First-principles data

| Formula | Symmetry | System | Theory | Remark | Result | measured |
|---|---|---|---|---|---|---|
| Sc₃Zr₂TiCo₆ | Cmmm | -1.2% biaxial strain in the (001) plane | DFT (PBEsol) | - | DOS within ~0.4 eV of E_F 0.775 states/eV per atom; spin polarization near E_F 6.85 %; maximum site-projected spin moment 0.620 μB; ΔE vs. the undeformed cell 2.976 meV/atom; average in-plane stress (σ_xx + σ_yy)/2 (tensile > 0) -2.543 GPa | - |
| ZrSnO₄ | Cmmm | - | PET-MAD-S 1.6+D3(BJ) (machine-learned potential) | - | V/N 12.4 A^3/atom | - |
| AlNbMo4 | P-3m1 | - | DFT (PBEsol) | - | elastic stiffness c33 369.6 GPa; elastic stiffness c44 73.48 GPa; Poisson's ratio ν_H in the Hill approximation 0.345; longitudinal wave velocity of the polycrystalline aggregate 6.051 km/s; transverse sound velocity v_t of the polycrystalline aggregate 2.945 km/s; Debye temperature derived from elastic moduli 394.6 K | - |
| ordered SrBr₁.₇₅Cl₀.₂₅ | Pm | - | hybrid DFT (HSE06) | - | calculated bandgap 5.68 eV | - |
| MgHgS2 | C2/m | - | HSE06@PBE | - | calculated bandgap 2.64 eV | - |
| MgTiSe₃ | R3̄ | on the lattice of MgSiSe3 | DFT (r2SCAN) | doubtful | static dielectric constant 48.8 | - |
| CsRbLi₂Hg₂S₄ | Cmm2 | - | DFT (r2SCAN) | - | frequency of the lowest Γ-point optical mode (negative values denote imaginary frequencies) 32.70 cm^-1; ε_∞ (isotropic average) 4.061; isotropically averaged refractive index n(λ → ∞) 2.015 | - |
| AgLiIn2Se4 | I-4 | on the lattice of NaLiIn2Se4 | MS2 | - | calculated E_g (direct) 1.050 eV | - |
| NaLaRuH₆ | F4̄3m | - | PET-OMAD-S (machine-learned potential) | - | frequency of the lowest Γ-point optical mode (negative values denote imaginary frequencies) 129.9 cm^-1 | - |
| Al₄LaY | F4̄3m | - | HSEsol | - | frequency of the lowest Γ-point optical mode (negative values denote imaginary frequencies) 140.8 cm^-1 | - |
| ordered Na₀.₅K₁.₅S | P4̄m2 | - | GAM | - | V/N 32.4 A^3/atom | - |
| WHfTiO₆ | P312 | - | DFT (LDA) | - | formation energy from the elements -3.06 eV/atom | - |
| Nb₃Pd | P4/mmm | - | DFT (r2SCAN) | - | V/N 17.2 A^3/atom | - |
| rock-salt PbSe | Fm-3m | -2.4% biaxial strain in the (110) plane | DFT (r2SCAN) | - | V/N 28.6 A^3/atom | unstrained PbSe (Fm-3m): volume = 28.45 Å³/atom (120 K, diffraction) |
| MgCu4Sn | F-43m | +1% biaxial strain in the (001) plane | DFT (PBEsol) | - | DOS within ~0.2 eV of E_F 0.154 states/eV per atom; ΔE vs. the undeformed cell 1.717 meV/atom; average in-plane stress (σ_xx + σ_yy)/2 (tensile > 0) 1.919 GPa | - |
| ordered Mo₀.₇₅W₀.₂₅O₃ | P1 | -3% biaxial strain in the (001) plane | HISS+SOC | - | V/N 13.0 A^3/atom | - |